Calculated properties

At the HISS level, Ta$_{2}$Ni$_{3}$PdAu$_{2}$ in Ibam, orthorhombic (Ibam chemical order, 25% hetero-pairs) (remark: doubtful: it includes the strain energy of another functional's geometry) shows an E − E(C222 ordering) of -35.61 meV per atom.

According to rev-vdW-DF2, SnSeS in P3m1, trigonal has a V/N of 24.6 Å^3/atom.

At the hybrid DFT (HSE06) level, Mg$_{2}$Y$_{6}$N in Fm$\bar{3}$m, cubic ((001) in-plane biaxial strain of -0.8%) shows a V/N of 26.6 Å^3/atom.

According to OFR2, HfZr$_{2}$Rh$_{3}$ in Immm, orthorhombic (-1.5% (001) biaxial strain, out-of-plane dimension fixed) has a density of electronic states g(E) within roughly 0.2 eV on either side of the Fermi level of 0.404 states/eV per atom, a strain energy E$_{s}$ of 11.54 meV per atom and a direction-averaged in-plane stress σ$_{ip}$ (positive for tension) of -6.915 GPa.

At the r2SCAN+D3(BJ) level, C$_{12}$H$_{12}$N$_{2}$S$_{2}$ in P$\bar{1}$, triclinic (under 3 GPa pressure) shows a V/N of 8.7 Å^3/atom.

At the DFT (r2SCAN) level, Ni$_{2}$Cu$_{3}$ in Immm, orthorhombic shows a density of electronic states g(E) within roughly 0.2 eV on either side of the Fermi level of 0.875 states/eV per atom, a spin polarization near the Fermi level of -59.66 %, a Hill-averaged shear modulus G$_{H}$ of 70.17 GPa, a Young's modulus (Voigt–Reuss–Hill average) of 186.7 GPa, a largest on-site spin moment of 0.539 μB and a ν$_{H}$ of 0.330.

At the BEEF-vdW level, La4AgAuSi4 in Cm (remark: doubtful: it includes the strain energy of another functional's geometry) shows a heat of formation of -0.64 eV atom⁻¹.

At the DFT-PBEsol level, NiCo2TiO6 in R3 shows a mass density of 5.914 g/cc, a nearest-neighbor distance averaged over all atoms of 1.896 Å, a cell parameter a of 4.841 Å, a c-axis lattice parameter of 13.30 Å and a mean distance between the cobalt site and the 6 closest atoms of 1.923 Å.

At the hybrid DFT (HSE06) level, PbSnO3 in Fd-3m (at 6 GPa) shows a theoretical VBM–CBM gap of 0.00 eV. In the lab, PbSnO3 (Fd-3m) at ambient pressure shows a band gap of 2.8 eV (powder, UV-vis diffuse reflectance).

According to DFT (LDA), Sc$_{3}$Ir$_{2}$Mg$_{3}$ in P$\bar{6}$2m, hexagonal has a V/N of 18.7 Å^3/atom.

At the DFT (r2SCAN) level, TiMnCoSn in F$\bar{4}$3m, cubic shows a V/N of 13.7 Å^3/atom.

At the mTASK level, Ca$_{2}$GaNbO$_{6}$ in I4/m, tetragonal (remark: doubtful) shows an average electron effective mass of 2.17 m_e.

According to hybrid DFT (HSE06), BaCr$_{2}$O$_{5}$ in Pmmn, orthorhombic (ε = +4.5% along [001], all other strain components zero) has a theoretical VBM–CBM gap of 2.83 eV.

At the PBEsol+DMFT level, Ba$_{3}$Mn$_{2}$FeO$_{9}$ in P3m1, trigonal shows a long-time d-shell moment in the paramagnet (maximum over sites) of 3.794 μB and a largest instantaneous d-shell moment m$_{inst}$ of 3.947 μB.

According to SCAN0, AlBrI$_{2}$ in P$\bar{1}$, triclinic (under 4 GPa pressure) has a theoretical minimum direct band gap of 4.620 eV.

According to GW (G0W0 from r2SCAN), Cs$_{3}$K$_{2}$AgSb$_{2}$ in R$\bar{3}$m, rhombohedral ((10$\bar{1}$0) in-plane biaxial strain of -3.6%) has a theoretical VBM–CBM gap of 2.11 eV.

At the hybrid DFT (HSE06) level, stannite Cu2ZnSiS4 in I-42m shows a theoretical minimum direct band gap of 2.560 eV. Experimentally, Cu2ZnSiS4 (wurtz-stannite, Pmn21) has a smallest direct gap of 3.48 eV (single crystal, E parallel to c, extrapolated to 0 K, piezoreflectance).

According to DFT (r2SCAN), Rb5AgO2Te in P4/mmm has a V/N of 34.2 Å^3/atom.

At the DFT (r2SCAN) level, Ti$_{2}$Se in P6$_{3}$/mmc, hexagonal shows a density of electronic states g(E) within roughly 0.2 eV on either side of the Fermi level of 0.658 states/eV per atom, a Hill-averaged shear modulus G$_{H}$ of 66.64 GPa, a Young's modulus (Voigt–Reuss–Hill average) of 168.3 GPa, a stiffness matrix element C11 of 169.7 GPa, a stiffness matrix element C12 of 78.78 GPa and a stiffness matrix element C13 of 80.78 GPa.

According to DFT-PBEsol, Y$_{3}$InS$_{6}$ in Cmc2$_{1}$, orthorhombic has a V/N of 22.8 Å^3/atom.

At the PBEsol+DMFT level, NbRuCo$_{4}$ in F$\bar{4}$3m, cubic ((111) in-plane biaxial strain of +0.75%) shows a long-time d-shell moment in the paramagnet (maximum over sites) of 0.546 μB, a largest instantaneous d-shell moment m$_{inst}$ of 1.741 μB and a mass enhancement factor of 1.706.

At the DFT (r2SCAN) level, FeCo$_{2}$NiPd in P$\bar{1}$, triclinic (P$\bar{1}$ chemical order, 60% hetero-pairs) (remark: doubtful: it includes the strain energy of another functional's geometry) shows a heat of formation of 0.03 eV atom⁻¹.

At the DFT (r2SCAN) level, Sc$_{2}$YSe in R3m, rhombohedral shows a V/N of 25.6 Å^3/atom.

At the SevenNet-l3i5 (machine-learned potential) level, ZrRhGa in P$\bar{6}$2m, hexagonal shows a compression modulus of 144 GPa.

According to PET-MAD-S 1.6 (machine-learned potential), Hg4Zn2S3Te3 in P3m1 (at 3 GPa) has a V/N of 26.8 Å^3/atom.

At the DFT (LDA) level, Ga$_{3}$Se$_{2}$S in P3m1, trigonal (under 8 GPa pressure) shows a theoretical minimum direct band gap of 1.022 eV.

According to DFT-PBEsol, Ru$_{3}$Cu$_{2}$Co$_{2}$ in C2/m, monoclinic has a V/N of 12.1 Å^3/atom.

At the DFT-PBEsol level, Pt2Zn4GaSi in P-6 shows a theoretical VBM–CBM gap of 0.00 eV.

According to TASK, YAgSe$_{2}$ in R$\bar{3}$m, rhombohedral has an average electron effective mass of 0.79 m_e.

At the DFT-PBEsol level, Li$_{3}$AgLu$_{4}$S$_{8}$ in P$\bar{3}$m1, trigonal shows an average electron effective mass of 0.47 m_e.

At the hybrid DFT (HSE06) level, Fe3CuPtNi7 in Pmmm shows a density of electronic states g(E) within roughly 0.4 eV on either side of the Fermi level of 0.263 states/eV per atom, a spin polarization near the Fermi level of -28.40 % and a largest on-site spin moment of 3.580 μB.

According to HSE06+D3, Hf2Zr2S7Se in P3m1 (-1% uniaxial strain along [0001]) has a V/N of 23.1 Å^3/atom.